First-principles data

- CrNbN (chromium niobium nitride) in P4/nmm, No. 129: r²SCAN bulk modulus K 227 GPa
- Pa₃PuO₈ (protactinium plutonium oxide) in Pm-3m, No. 221: r2SCAN+U formation energy from the elements -3.96 eV/atom
- intermetallic La₅Au₃ in P6₃/mcm, No. 193: r²SCAN CIE 1976 lightness 86, a* value 0.00, b* coordinate in CIELAB colour space 7, C* (CIELAB color) 7
- LaYGa2 in P4/mmm: r²SCAN spectral width of the hyperbolic regime 0.04 eV, mean imaginary dielectric constant ε₂ due to interband transitions at wavelengths of 800 to 2500 nm 33
- LaTiSb2 in P4/nmm: r2SCAN+rVV10 net spin moment 0.00 μB/atom
- Cs₃Mo₂Br₉ (cesium molybdenum bromide) in P6₃/mmc, No. 194: r2SCAN+U+rVV10 shifted to the HSE06 gap zero-frequency electronic refractive index 1.95, ε_∞ 3.80, index of refraction at 589 nm 2.02, long-wavelength birefringence 0.019, birefringence Δn at 589 nm 0.024, constringence 19
- Ba₃Pd₂Sb₄ (barium palladium antimonide) in C2/m, No. 12: r2SCAN+rVV10 (remark: metallic, and in good metals electrons carry most of the heat) K/μ 2.21, speed of sound (longitudinal) 3.41 km s⁻¹, transverse speed of sound 1.81 km s⁻¹, v_m 2.02 km s⁻¹, Debye temperature 194 K, κ_ph,min 0.40 W/m-K
- intermetallic MnCu₅ in C2/m, No. 12: r²SCAN stiffness matrix element C44 46.0 GPa, stiffness matrix element C55 50.1 GPa, stiffness matrix element C66 69.8 GPa, stiffness matrix element C15 29.8 GPa, stiffness matrix element C25 -30.1 GPa, stiffness matrix element C35 -1.1 GPa
- C₆H₅ClN₆ in Pc, No. 7: r2SCAN+rVV10 cell volume per atom 10.7 Å³/atom [observed: volume = 11.41 Å³/atom (293 K, diffraction)]
- intermetallic CaYZn₂ in P4/mmm, No. 123: r²SCAN CIE 1976 lightness 74, a* value 0.00, b* coordinate in CIELAB colour space -1, C* (CIELAB color) 1
- HfRh4 in I4/m: r²SCAN formation energy from the elements -0.53 eV/atom
- K₂AgCl₂F₂ in Cmce, No. 64: r²SCAN effective mass of electrons 1.80 m0
- intermetallic Co₂Pt in C2/m, No. 12: r²SCAN local magnetic moment on Pt 0.38 μB
- Y₄SnTeSe₂ in P2/m, No. 10: r2SCAN+rVV10 number of electrons in occupied 4d states per Y atom 2.1, mean energy of the filled yttrium 4d states measured from the Fermi level -3.28 eV, number of electrons in occupied 5s states per Sn atom 1.3, mean energy of the filled tin 5s states measured from the Fermi level -7.64 eV, number of electrons in occupied 5p states per Sn atom 3.2, mean energy of the filled tin 5p states measured from the Fermi level -1.94 eV
- CsTiSe₂S in P-1, No. 2: r2SCAN+rVV10 electric field gradient (EFG) V_zz at cesium nuclei 4.58 ×10²¹ V/m², Cs quadrupolar asymmetry parameter η_Q 0.33, magnitude of C_Q(Cs) 0.379 MHz, highest nuclear quadrupole resonance frequency of cesium 0.080 MHz, electric field gradient (EFG) V_zz at titanium nuclei -1.91 ×10²¹ V/m², Ti quadrupolar asymmetry parameter η_Q 0.98
- AgNi(SO₄)₂ in C2/m, No. 12: r2SCAN+U electric field gradient (EFG) V_zz at silver nuclei 12.7 ×10²¹ V/m², Ag quadrupolar asymmetry parameter η_Q 0.42, electric field gradient (EFG) V_zz at nickel nuclei -1.89 ×10²¹ V/m², Ni quadrupolar asymmetry parameter η_Q 0.57, magnitude of C_Q(Ni) 7.42 MHz, highest nuclear quadrupole resonance frequency of nickel 3.90 MHz
- SrCoRhP₂ (strontium cobalt rhodium phosphide) in I-4m2, No. 119: r²SCAN ω_p 3.58 eV, RMS Fermi velocity 4.54 ×10⁵ m/s, product of electrical resistivity ρ and carrier mean free path λ 19.3 ×10⁻¹⁶ Ω m², minimum unscreened plasma frequency 2.65 eV, largest principal value of ω_p 3.96 eV, resistivity scaling figure of merit ρλ for the best axis 16.2 ×10⁻¹⁶ Ω m²
- NaAmO₂(CO₃) in P6₃/mmc, No. 194: r²SCAN local magnetic moment on Am 3.41 μB
- KNdP₄O₁₂ in P2₁, No. 4: r²SCAN number of electrons in occupied 3p states per K atom 6.0, mean energy of the filled potassium 3p states measured from the valence band edge -10.75 eV, number of electrons in occupied 5d states per Nd atom 1.1, mean energy of the filled neodymium 5d states measured from the valence band edge -3.57 eV, number of electrons in occupied 3p states per P atom 1.1, mean energy of the filled phosphorus 3p states measured from the valence band edge -5.62 eV
- Rb₂S₂O₃·H₂O in C2/m, No. 12: r²SCAN cell volume per atom 16.5 Å³/atom
- Gd₄GeO₈ in Pnma, No. 62: r2SCAN shifted to the HSE06 gap refractive index along the a axis at 589 nm 1.98, refractive index along the b axis at 589 nm 1.97, refractive index at 589 nm for light polarized along c 2.01 [observed: Gd4GeO8 (phase not stated): refractive index = 1.975]
- La₂CuZrO₆ (lanthanum copper zirconium oxide) in P2₁/m, No. 11: r²SCAN shortest Cu–O bond length 1.97 angstrom, shortest Zr–O bond length 2.08 angstrom, shortest La–O bond length 2.35 angstrom
- BaCaOsO₆ (barium calcium osmium oxide) in P312, No. 149: r2SCAN shifted to the HSE06 gap theoretical absorption threshold measured from the band-gap energy 0.24 eV, direct absorption edge (α = 10 μm⁻¹) 2.97 eV, optical absorption coefficient for vertical transitions at a wavelength of 589 nm 0.00 per μm, maximum theoretical PV efficiency for a 0.5-micrometer-thick absorber (direct absorption only) 7.9 %
- Zr5Zn4In in P4/mmm: r²SCAN ω_p 2.61 eV, RMS Fermi velocity 3.59 ×10⁵ m/s, product of electrical resistivity ρ and carrier mean free path λ 27.3 ×10⁻¹⁶ Ω m², minimum unscreened plasma frequency 1.41 eV, largest principal value of ω_p 3.03 eV, resistivity scaling figure of merit ρλ for the best axis 20.1 ×10⁻¹⁶ Ω m²